DFT results

Within DFT-PBEsol, MnSb (P63/mmc) (P63/mmc before relaxation) is found to have a lattice parameter a of 3.988 angstrom, a unit cell dimension c of 5.458 angstrom, a volumetric mass density of 7.807 g/cm3, a mean distance to the closest neighbouring atom of 2.676 angstrom and a shortest Mn–X distance (X any atom) of 2.676 angstrom. When MnSb (P63/mmc) is measured, a = 4.12, c = 5.78 Å (NiAs type, composition may deviate from nominal) and the density is 6.9 g/cm³ (hexagonal, 298 K).

Within DFT-PBE, Hg2SSe (P63mc) (remark: without LO-TO splitting) is found to have a highest Γ-point phonon frequency of 241 cm-1.

YInN2 (C2/m) was studied in DFT-PBE, where its conduction-band effective mass equals 0.08 m₀.

Within SCAN, Cd3SSeTe (P3m1) is found to have a formation energy per atom of -0.6 eV atom⁻¹.

NaAlSSe (R3m) was studied in DFT-HSE06, where its theoretical lowest direct bandgap equals 2.061 eV.

Within DFT-PBE, o-HfO2 (Pca21) (at a pressure of 8 GPa) is found to have an average volume per atom of 11 Å3/atom. Experimentally, HfO2 (P21/c) at ambient pressure has a volume of 11.53 Å³/atom (diffraction).

Within SevenNet-0 (machine-learned potential), NaLaZr2O6 (Fm-3m) is found to have an average volume per atom of 14 Å3/atom.

trigonal K3NaCr2O8 was studied in DFT (LDA), where its average volume per atom equals 14 Å3/atom. Experimentally, it has a volume of 15.97 Å³/atom (diffraction).

Within PW91, a sheet of BiSb3S6 is found to have a VBM depth below vacuum of 5.8 eV.

Within DFT-PBEsol, an isolated sheet of BiSbTe3 is found to have a theoretical lowest direct bandgap of 1.062 eV.

Within PET-OMAD-S (machine-learned potential), Pb2HfSnO6 (P4/mmm) (at 20 GPa) is found to have an average volume per atom of 12 Å3/atom.

Cs2NaCoF6 (Fm-3m) (-0.5% uniaxial strain along [111]) was studied in DFT-PBEsol, where its electron spin polarization in an energy window around EF equals -100 %, its maximum site-projected spin moment equals 3.085 μ_B, its E_strain equals 0.053 meV/atom and its uniaxial stress (+ tensile, − compressive) equals -0.292 GPa.

In5AlBi6 (P-4m2) was studied in DFT-PBEsol (remark: doubtful), where its average DOS within approximately ±0.4 eV of the Fermi level equals 0.250 states/eV per atom.

Cs2SnGeBr6 (P4/mmm) was studied in PET-MAD-S 1.6 (machine-learned potential), where its formation energy per atom equals -1.4 eV atom⁻¹.

Within optB88-vdW, NbP (P-6m2) ((10-10) plane strained biaxially by -2.25%, remaining dimensions unchanged) is found to have an average DOS within approximately ±0.2 eV of the Fermi level of 0.349 states/eV per atom, a mean Fermi velocity ⟨vF⟩ of 3.185 10⁵ m/s, an E_strain of 24.58 meV/atom and a mean in-plane stress σ∥ (positive = tensile) of -11.26 GPa.

Within GW (G₀W₀@PBE), ScInAl2N4 (P2/m) (+2% biaxial strain in the (001) plane) is found to have a theoretical lowest direct bandgap of 2.518 eV.

Within SevenNet-0 (machine-learned potential), Ti2NF2I (Pmmm) is found to have a bulk elastic modulus of 102 GPa.

Within revPBE, PbAl2TiO6 (P4/mmm) is found to have a harmonic mean of the directional hole effective masses of 2.304 m₀.

hexagonal BN (-1% (0001) biaxial strain) was studied in DFT (LDA), where its conduction-band effective mass equals 0.50 m₀.

Within SevenNet-l3i5 (machine-learned potential), MgHgAsBr (P3m1) is found to have a formation energy per atom of -0.5 eV atom⁻¹.

Within DFT-PBE, GeSiO4 (Cmmm) is found to have an average volume per atom of 9 Å3/atom.

Within DFT-PBE, Mn3Co (P4/mmm) (remark: doubtful) is found to have an average DOS within approximately ±0.2 eV of the Fermi level of 0.939 states/eV per atom, a mean Fermi velocity ⟨vF⟩ of 2.091 10⁵ m/s, an electron spin polarization in an energy window around EF of 67.58 % and a maximum site-projected spin moment of 2.710 μ_B.

Within DFT-PBE, Sb2AsPO10 (C2) is found to have a conduction-band effective mass of 0.53 m₀.

Within DFT-PBEsol, Sr3V2O8 (R-3m) (remark: without LO-TO splitting) is found to have a highest Γ-point phonon frequency of 891 cm-1.